DFT results

## triclinic C14H10Al2Cl4O4 (P-1)
r²SCAN+D3(BJ) results
volume: 13.0 A^3/atom
experimental value: volume 13.42 Å³/atom (100 K, diffraction)

## Co3Ni4 (I4/mmm), at 4 GPa
r2SCAN meta-GGA results
total magnetic moment per atom: 1.16 μ_B/atom